Formula, Space group, System, measured, Functional, Remark, Result
2H delafossite AuAlO2, -, -1% isotropic strain within the (0001) plane, -, SevenNet-0 (machine-learned potential), -, strain energy E_s 2.051 meV atom⁻¹; mean in-plane normal stress in the tension-positive convention -2.887 GPa
chalcopyrite CuAlS2, -, -, "electron mass = 0.12 m_e (single crystal, exciton reflectivity analysis)", GLLB-SC, -, average electron effective mass 0.24 mₑ
LaYTe6, Amm2, "+1% biaxial strain in (001), no Poisson relaxation", -, PBE+D3(BJ), -, mean nearest-neighbour distance 3.150 Å; shortest Te–neighbor distance in the first coordination shell 3.091 Å; maximum first-shell bond length around tellurium 3.383 Å
Gd2Cu2Ga, Cmce, -, -, PBE+U, -, length of lattice vector a 5.448 Å; lattice constant b 9.716 Å; lattice constant c 7.782 Å
HfSn3S8, Pmmm, -, -, SevenNet-l3i5 (machine-learned potential), without LO-TO splitting, maximum zone-center phonon frequency (no LO-TO splitting) 400 cm⁻¹
MnFe4, I4/mmm, "+2% biaxial strain in (001), no Poisson relaxation", -, PBE, doubtful, net spin moment 1.37 μ_B/atom
In3GaN4, Pm, +2% biaxial strain in the (001) plane, -, PBE, -, maximum first-shell bond length around gallium 2.085 Å; strain perpendicular to the (001) plane -1.549 %
LiInCl4, R-3m, at 4 gigapascals, -, PBE, without LO-TO splitting, maximum zone-center phonon frequency (no LO-TO splitting) 343 cm⁻¹
cubic HfO2, Fm-3m, -, volume = 11.15 Å³/atom (diffraction), PET-MAD-S 1.6+D3(BJ) (machine-learned potential), -, atomic volume 10.7 Å^3/atom
CdHg2Te3, Imm2, -, -, Stillinger-Weber (force field), -, atomic volume 33.8 Å^3/atom
Ga3PAs2, Imm2, -, -, HSE06@PBE, -, computed minimum direct band gap 1.340 eV
Li3Cu, Pm-3m, -, -, PBEsol, -, isotropic Poisson ratio (VRH) 0.307; longitudinal sound velocity v_l (polycrystalline) 4.330 km s⁻¹; shear sound speed (polycrystalline) 2.283 km s⁻¹; Debye temperature from elastic constants 309.9 K
Cs2PdBr4, P4/mmm, -, -, PBEsol, -, atomic volume 40.8 Å^3/atom
SnSi2, I4/mmm, -0.75% biaxial strain in the (110) plane, -, AM05, -, computed electronic band gap 0.00 eV
Sr2TiSnO6, Fm-3m, at 3 GPa, -, HSE06, -, computed electronic band gap 4.81 eV
MgZnAsF, P3m1, at 2 gigapascals, -, PBE+D3(BJ)-ATM, -, atomic volume 19.5 Å^3/atom
Na6CS, P-6m2, -, -, PBEsol, -, length of lattice vector a 4.772 Å; lattice constant c 8.553 Å; ρ 1.792 g/cm3; mean nearest-neighbour distance 2.640 Å
YNbO4, P21, "-3% biaxial strain in the (001) plane, other dimensions held", -, TPSS, doubtful, average electron effective mass 1.31 mₑ
GeSn2ZnO4, P4mm, -, -, LDA, -, average electron effective mass 0.39 mₑ
Be2ZnCdO4, Pm, -1% axial strain in the [100] direction, -, MACE-MPA-0 (machine-learned potential), -, atomic volume 10.1 Å^3/atom
Ag5PdSn2, Pmm2, -, -, PBEsol, -, DOS within ~0.2 eV of E_F 0.288 states/eV per atom
CrO3, Ama2, -, optical gap = 2.0 eV (crystalline), HSE06, -, computed minimum direct band gap 3.445 eV
Mn6ZnGaC2, P4/mmm, -, -, MACE-MPA-0 (machine-learned potential), -, enthalpy of formation -0.14 eV per atom
In4NPAs2, P1, ordered P1 structure with 50% unlike-atom pairs, -, r2SCAN, -, ρ 5.635 g/cm3; mean nearest-neighbour distance 2.388 Å; length of lattice vector a 7.079 Å; lattice constant b 8.167 Å; lattice constant c 8.176 Å